First-principles data

* chalcopyrite cadmium tin diarsenide (space group I-42d, No. 122), silver incorporated on the cadmium sublattice (AgCd), 1 in 8: HSE calculated energy gap between occupied and unoccupied states 0.000 eV
* SrCuO2, slab cut parallel to the (100) plane, about 9 Å thick, with Ni for the outermost Cu: HSE (remark: doubtful: the cells may be in different spin or electronic states, so their differences needn't come from the stated change) E_vac − E_F 3.0 eV
* RhPt2Sn4 (space group R-3m, No. 166): GGA-PBEsol elastic constant C33 209.5 GPa, elastic constant C44 54.73 GPa, Poisson's ratio (Hill) 0.352, polycrystalline longitudinal sound velocity 4.069 km s⁻¹, transverse acoustic velocity v_T in polycrystalline form 1.944 km s⁻¹, θ_D from elastic constants 237.3 K
* NbMnNiAl (space group F-43m, No. 216): HSE density of states within about 0.4 eV of the Fermi energy 0.535 states/eV per atom
* CaZr2Pd9 (space group P4/mmm), neutral Zr vacancy, 24-atom cell: HISS density of states within about 0.4 eV of the Fermi energy 0.337 states/eV per atom
* K2CdSbH (space group P2_1/m, No. 11), (010) face, 9.6 Å film: AM05 electron affinity χ 1.4 eV
* UFeAs2 (space group P4/nmm, No. 129), cobalt incorporated on the iron sublattice (CoFe), 12.5% Co: GGA-PBEsol (remark: doubtful) total spin moment m_s of the cell 0.854 Bohr magnetons, maximum site-projected spin moment 0.629 Bohr magnetons
* HfNb3Ag4Ge8 (space group I4mm): PET-OMat-S (machine-learned potential) cell volume per atom 17 Å³ per atom
* Pt3Al (space group Pm-3m, No. 221): MS1 (remark: doubtful: it includes the strain energy of another functional's geometry) ΔE_f -0.8 eV per atom [lab value: Pt3Al (P4/mbm): formation enthalpy = -0.7255 eV/atom (quoted from the de Boer 1988 and Pretorius 1991 compilations)]
* chalcopyrite ZnSiAs2 (space group I-42d), B substituting for Zn, 1 in 8: MACE-MPA-0 (machine-learned potential) energy of substitution 1.8 eV
* La2ScRh4Si3 (space group C222, No. 21), silver incorporated on the rhodium sublattice (AgRh) (site 2 of 3), 1 in 12: TM (remark: doubtful: it includes the strain energy of another functional's geometry) energy of substitution 2.1 eV
* Sc5Co4Pd (space group P4/mmm, No. 123), (101) face, 9.1 Å film: HSE calculated bandgap 0.0 eV
* Hf3Fe2Ni (space group P4/mmm, No. 123), palladium incorporated on the nickel sublattice (PdNi), 1 in 4: r²SCAN density of states within about 0.4 eV of the Fermi energy 0.690 states/eV per atom
* Na4HgP2 (space group R-3m, No. 166), (11-20) face, 12.4 Å film: revTPSS ionization potential 3.5 eV
* Si4C3Ge (space group Pmc2_1, No. 26), (110) face, 8.6 Å film: LDA (remark: doubtful: it includes the strain energy of another functional's geometry) surface energy σ 1.7 J m-2
* mercuric selenide (HgSe) (space group Pmn2_1, No. 31), (100) face, 9.8 Å film: mTASK electron affinity χ 4.5 eV
* Co2Ag2Cu (space group R3m, No. 160): r²SCAN cell volume per atom 14 Å³ per atom
* ordered Cs0.5Rb0.5CO (space group Cmcm, No. 63): MACE-MPA-0 (machine-learned potential) (remark: doubtful: the cell and its end members may not have kept one structure) mixing enthalpy with respect to I4/mmm CsCO and I4/mmm RbCO 8.026 meV per atom
* rhombohedral tetraaluminium tricarbide (space group R-3m), substitutional bismuth on the aluminum site (site 1 of 2), 1 out of 28: HSE (remark: doubtful: it includes the strain energy of another functional's geometry) energy of substitution 7.6 eV
* In3GaAl3As7 (space group Imm2), neutral Al vacancy (site 3 of 3), 28-atom cell: HSE calculated max. energy gap near E_F 0.697 eV, calculated energy gap between occupied and unoccupied states 0.000 eV
* AgCsRbSb (space group P2_1/m), substitutional potassium on the rubidium site, 1 out of 8: r2SCAN+D3(BJ) calculated max. energy gap near E_F 1.389 eV, calculated energy gap between occupied and unoccupied states 1.389 eV
* CuAl3As2Se2 (space group P-4m2): mBEEF calculated max. energy gap near E_F 1.556 eV, calculated energy gap between occupied and unoccupied states 1.556 eV
* TiVCrMn (space group P4mm, No. 99), tungsten incorporated on the manganese sublattice (W_Mn), 1 in 8: GGA-PBEsol density of states within about 0.4 eV of the Fermi energy 1.135 states/eV per atom
* SnSi5C3Ge3 (space group Pmm2, No. 25), boron incorporated on the carbon sublattice (BC) (site 1 of 3), 1 in 12: vdW-DF-C09 (remark: doubtful: it includes the strain energy of another functional's geometry) energy of substitution -1.1 eV
* Ga4N3P (space group Pmn2_1, No. 31), neutral gallium vacancy defect (VGa) (site 3 of 3), 32-atom cell: DSH (remark: doubtful) calculated max. energy gap near E_F 1.470 eV
* Ba2SrIn (space group P4/mmm, No. 123), tin incorporated on the indium sublattice (SnIn), 10% Sn: r²SCAN mean dopant-site bond length (CN = 8) 3.604 angstrom
* Sc4PdZnGa2 (space group R-3m, No. 166), (11-20) face, 7.0 Å film: GGA-PBEsol density of states within about 0.2 eV of the Fermi energy 0.861 states/eV per atom
* Pt2Pd5 (space group C2/m, No. 12), (001) face, 12.2 Å film: r²SCAN surface energy σ 1.8 J m-2
* BaInGaO4 (space group Imma, No. 74): PBEsol+D3 electron effective mass m* 0.27 m0
* MgCd3Zn2S6 (space group P31m, No. 157), (10-10) face, 17.9 Å film: r2SCAN+D4 electron affinity χ 3.9 eV
* Rh3In4 (space group R-3m): GGA-PBEsol elastic constant C33 223.0 GPa, elastic constant C44 47.56 GPa, Poisson's ratio (Hill) 0.329, polycrystalline longitudinal sound velocity 4.599 km s⁻¹, transverse acoustic velocity v_T in polycrystalline form 2.323 km s⁻¹, θ_D from elastic constants 295.8 K
* BiSb2GaTe6 (space group Cm, No. 8): r2SCAN+D3(BJ)-ATM cell volume per atom 33 Å³ per atom